compound	space group	system	observed	method	remark	volume [Å³ per atom]
ZnP2	R3m	+0.5% biaxial strain in the (11-20) plane	unstrained ZnP2 (P43212): volume 19.82 Å³/atom (diffraction)	LDA	-	15.1
intermetallic Ag7Ga2	#164	-	-	r2SCAN-L	-	17.5
V3NiN	Pm-3m	-	-	PBEsol	-	11.2
V6NiP	P-3	-	-	PBEsol	-	12.1
Ti7W6O30 (titanium tungsten oxide)	#143	-	-	PBEsol	-	12.3
CdTiCl6 (cadmium titanium chloride)	#148	-	-	r2SCAN	-	23.6
Sn3Ge12C	#156	-	-	GFN1-xTB (tight binding)	-	24.2
Ag3AsO4 (trisilver arsenate)	#218	-2% biaxial strain parallel to (001)	unstrained Ag3AsO4 (P-43n): volume 14.31 Å³/atom (diffraction)	r2SCAN	-	14.3
intermetallic Fe2RuNi2Cu	#5	parallel magnetic moments	-	vdW-DF2	doubtful	12.9
CuPS3	#136	at p = 2 GPa	-	SevenNet-l3i5 (machine-learned potential)	-	20.2
Ca2PI	P3m1	-	Ca2PI (R-3m): volume 29.75 Å³/atom (diffraction)	PET-OMat-S+D3(BJ) (machine-learned potential)	-	31.7
AlB4Sb3As2	#160	under uniaxial strain of +2.25% in the [11-20] direction	-	PBEsol	-	18.0
ScGe2GaTe5	P3m1	-	-	rev-vdW-DF2	-	28.0
PtNi7Ge4 (platinum nickel germanide)	#164	-	-	r2SCAN+rVV10	-	11.8
MgZnC (magnesium zinc carbide)	#216	-	-	r2SCAN	-	12.1
thoreaulite (Ta2SnO6)	-	-	Ta2SnO6 (Cc): volume 12.85 Å³/atom (diffraction)	MACE-MPA-0 (machine-learned potential)	-	13.4
In5N4P	#160	-	-	GFN1-xTB (tight binding)	-	19.1
intermetallic VCuZn2	#123	-	-	PET-OMat-S (machine-learned potential)	not the ground state	13.7
Na2ZrSeO6	#148	-	-	PET-OMat-S (machine-learned potential)	-	11.4
MgVSe2	C2/m	-	-	HSE06	-	19.7
TiV2NiSi2 (titanium vanadium nickel silicide)	#166	-4.5% biaxial strain parallel to (0001)	-	PBEsol	-	14.7
intermetallic Mn3NbZn8	#156	at p = 15 GPa	-	PBEsol	-	12.2
Zr2TiPtSe8 (zirconium titanium platinum selenide)	#10	at p = 2 GPa	-	rev-vdW-DF2	-	22.1
Cd3PbS2Te2	#160	-	-	MACE-MPA-0 (machine-learned potential)	-	33.4
Pb3SnS3Se	#160	-	-	r2SCAN	-	26.8
Ga5AsSb4	#82	+1.5% biaxial strain parallel to (110)	-	HSE06	-	28.1
intermetallic Ag12CuAu	#65	under uniaxial strain of +1% in the [100] direction	-	r2SCAN	-	17.0
MgNi3O4 (magnesium nickel oxide)	#223	-	-	PBEsol	-	9.1
HfZrGe2As2	P4mm	-	-	r2SCAN	-	18.7
YInS3 (yttrium indium sulfide)	#36	-	-	rev-vdW-DF2	-	25.8
hcp Sn	P63/mmc	-	Sn (I41/amd): volume 27.05 Å³/atom (diffraction)	PBEsol	-	26.2
MoCo3Si4	R3	-	-	r2SCAN	-	11.8